At the PET-OMAD-S (machine-learned potential) level, Mg₄Sc₃TiRh₄Pt₄ in P-42m, #111 shows an elastic constant C11 of 135.0 GPa, an elastic constant C12 of 160.7 GPa, an elastic constant C13 of 115.0 GPa, an elastic constant C33 of 191.3 GPa, an elastic constant C44 of 72.67 GPa and a largest normal-mode wavenumber at the simulation cell's Brillouin-zone center of 342.8 1/cm.
At the DFT-r2SCAN level, the Rb₂CaSn₂Se₄(010) surface in C2/m, #12 (8.3 Å film) shows a CBM depth below vacuum of 2.92 eV.
According to r²SCAN+rVV10, neutral interstitial La in Ba₃LaAg₄ in P4/mmm, #123 (32-atom cell, from the pure elements) has a ΔEf of 1.97 eV.
At the DFT-HSE06 level, NiSe₂ in I4₁/amd, #141 (remark: doubtful: it includes the strain energy of another functional's geometry) shows a formation energy per atom of -0.30 eV/atom. In the lab, NiSe2 (Pa-3) shows a formation enthalpy of -109 kJ/mol (give or take 0.044, at 298 K).
At the r²SCAN+D3(BJ)+SOC level, Br substituting for Se (site 3 of 5) in NbMo₃S₃Se₅ in Cm, #8 (1 in 10) shows a density of states N(E) averaged over approximately EF ± 0.4 eV of 0.316 states/eV per atom.
At the vdW-DF-cx level, substitutional Hf in fcc Co (1 in 27) (remark: doubtful: it includes the strain energy of another functional's geometry) shows a ΔE_sub of -0.13 eV.
According to DFT-r2SCAN, the SnSi₈C(11-20) surface in R3m, #160 (5.6 Å film) (remark: doubtful) has a workfunction of 4.65 eV.
At the DFT-r2SCAN level, Nb₂WCo₄Cu in Pmmm, #47 shows a density of states N(E) averaged over approximately EF ± 0.4 eV of 0.821 states/eV per atom.